DFT results

Y₂FeSnO₇ in No. 74 by r2SCAN+U -> mean atomic volume 12.1 Å³ per atom
Lu₂Sc₂Zr₃O₁₂ in No. 1 by r2SCAN meta-GGA -> crystal density 6.50 g/cm^3, E_hull (compound itself excluded from the hull) 27 meV/atom, cohesive energy Ec 7.36 eV atom⁻¹
K3SbS4 in I-43m by r2SCAN+rVV10 -> ΔEf -1.07 eV atom⁻¹
UMnPO in P4/nmm by r2SCAN+rVV10 -> mean atomic volume 15.4 Å³ per atom
Tl3PS4 in P-1 by r2SCAN+rVV10 -> mean atomic volume 25.7 Å³ per atom; vs observed: Tl3PS4 (Pnma): volume = 26.53 Å³/atom (diffraction)
Na4AgHg2Cd in P-4m2 by r2SCAN meta-GGA -> ΔEf -0.14 eV atom⁻¹
Fe₄Br₃F₅ in No. 1 by r2SCAN+rVV10 -> computed band gap 1.06 eV
Al₂GeAs₂Te in No. 160 by HSE06 hybrid DFT -> computed band gap 0.85 eV